First-principles data

## cubic PbTiO3 in Pm-3m, started as Pm-3m
GGA-PBE results
heat of formation: -2.3 eV/atom
lab value: PbTiO3 (P4mm): formation enthalpy = -1191 kJ/mol (single crystal, 298 K, Knudsen effusion mass spectrometry with DSC heat capacities)

## AgTaO3 in R-3c, +0.75% uniaxial strain along [0001]
revTPSS results
direction-averaged hole mass mh (harmonic mean): 1.649 m_0
strain energy: 0.277 meV per atom
stress along the uniaxial loading direction (positive for tension): 1.198 GPa

## InGaScAlO6 in Cm, #8, +0.75% equibiaxial strain in (001)
GGA-PBEsol results
remark: doubtful
direction-averaged hole mass mh (harmonic mean): 3.158 m_0

## yttrium scandium aluminum nitride Y2Sc4AlN7 in Imm2, #44, uniaxial strain ε = +1% along [100]
GGA-PBE results
volume per atom: 12 Å3/atom

## barium strontium hafnium oxide BaSrHf2O6 in Pmm2, #25
MACE-MPA-0 (machine-learned potential) results
volume per atom: 15 Å3/atom

## orthorhombic LaTiO3 in Pnma
WC results
theoretical E_gap: 0.0 eV
lab value: band gap = 0.2 eV (orthorhombic perovskite, Pbnm)

## W2IrAg intermetallic in Pmm2, #25, pressurized to 6 GPa
optB86b-vdW results
theoretical E_gap: 0.0 eV

## β-Si3N4, -2.25% equibiaxial strain in (10-10)
GGA-PBEsol results
direction-averaged hole mass mh (harmonic mean): 1.074 m_0
strain energy: 16.38 meV per atom
average in-plane normal stress (+ tensile, − compressive): -11.24 GPa

## gamma-InSe in R3m, #160, +1% equibiaxial strain in (0001)
DFT-LDA results
strain energy: 1.377 meV per atom
average in-plane normal stress (+ tensile, − compressive): 0.766 GPa

## BrF3 in Cmc21
HSE06@PBE results
theoretical E_gap: 3.7 eV

## zirconium hafnium nitride ZrHfN2 in P4/mmm, #123
MACE-MPA-0 (machine-learned potential) results
remark: without LO-TO splitting
top zone-centre optical mode: 455 cm⁻¹

## CuIn4 in C2/m
PET-MAD-S 1.6 (machine-learned potential) results
remark: doubtful: it relaxed to a cell whose proportions differ from the given one's by over 8%
volume per atom: 23 Å3/atom

## PbCdSeTe in R3m, on the lattice of PbZnSeTe
HSE06@PBE results
theoretical E_gap: 0.7 eV

## hexagonal Gd2O3 in P-3m1, #164, uniaxial strain ε = +0.8% along [0001]
GGA-PBE results
volume per atom: 15 Å3/atom
lab value: unstrained Gd2O3 (Ia-3): volume = 15.70 Å³/atom (diffraction)

## TaGeSi in P3_212, #153, +1% equibiaxial strain in (11-20)
GGA-PBEsol results
volume per atom: 15 Å3/atom

## Mo4SSe7 in P3m1, #156
GFN1-xTB (tight binding) results
remark: doubtful: it relaxed to a cell whose proportions differ from the given one's by over 8%
volume per atom: 20 Å3/atom

## lanthanum nickel silicide LaNiSi in I4_1md, #109, -3% equibiaxial strain in (001)
MACE-MPA-0 (machine-learned potential) results
volume per atom: 20 Å3/atom

## indium gallium sulfide InGaS2, freestanding sheet, -1% in-plane biaxial strain
optB86b-vdW results
remark: doubtful
electron affinity (EA): 4.6 eV

## Sr2LaNbO6 in Pmm2
GGA-PBEsol results
electron effective mass m*: 0.55 m_0

## ZrGeTe4 in Cmc2_1, #36, uniaxial strain ε = -1.2% along [001]
r2SCAN+D3(BJ) results
theoretical E_gap: 0.5 eV
lab value: unstrained ZrGeTe4 (Cmc21): band gap = 0.5 eV (photoresponse onset)

## Cs2CuAsBr6 in P4/mmm, #123, pressurized to 1.5 GPa
PET-OMat-S (machine-learned potential) results
volume per atom: 30 Å3/atom

## AuMn intermetallic in Pm-3m, #221
GGA-PBEsol results
remark: not the ground state
density of states at the Fermi level: 0.618 states/eV per atom
mean magnitude of the group velocity on the Fermi surface: 6.107 10⁵ m/s
spin polarization around the Fermi energy: -49.92 %
G_VRH: 36.91 GPa
Young's modulus (Voigt–Reuss–Hill average): 101.7 GPa
single-crystal elastic constant C11: 150.1 GPa

## AlBN2 in P3m1, #156, pressurized to 1.5 GPa
PBE+D3(BJ) results
volume per atom: 11 Å3/atom

## InAlN2 in Pmn21
GGA-PBEsol results
electron effective mass m*: 0.18 m_0

## tungsten molybdenum nitride W3Mo5N8 in P-6m2, #187, -2.25% equibiaxial strain in (0001)
MACE-MPA-0 (machine-learned potential) results
strain energy: 31.93 meV per atom
average in-plane normal stress (+ tensile, − compressive): -24.25 GPa

## CuAu-ordered Ga2PAs in P-4m2, #115
DFT-LDA results
remark: doubtful
electron effective mass m*: 0.31 m_0

## h-BN in P63/mmc, -1.2% uniaxial strain along [11-20]
rev-vdW-DF2 results
volume per atom: 9 Å3/atom
lab value: unstrained BN (P63/mmc): volume = 9.04 Å³/atom (diffraction)

## PbAl2TiO6 in P4/mmm, on the lattice of PbAl2HfO6
HSEsol results
theoretical Eg (direct): 1.774 eV

## NbSi4C5 in P3m1, #156
GFN1-xTB (tight binding) results
volume per atom: 12 Å3/atom

## Ti4CN3 in Cmmm, #65, -1% equibiaxial strain in (100)
GGA-PBE results
lattice parameter along the a axis: 6.075 Å
lattice parameter b: 8.453 Å
c lattice constant: 2.984 Å
density ρ: 5.320 g/cc
avg. NN distance rNN: 2.109 Å
shortest bond length from C to its first coordination sphere: 2.096 Å

## Ir2Pd2AlAs in P4mm
GGA-PBE results
mean density of states in a window of roughly ±0.2 eV centred on EF: 0.560 states/eV per atom

## tin cadmium zinc oxide SnCdZn4O6 in R3, #146
HSE06@PBE results
theoretical E_gap: 2.5 eV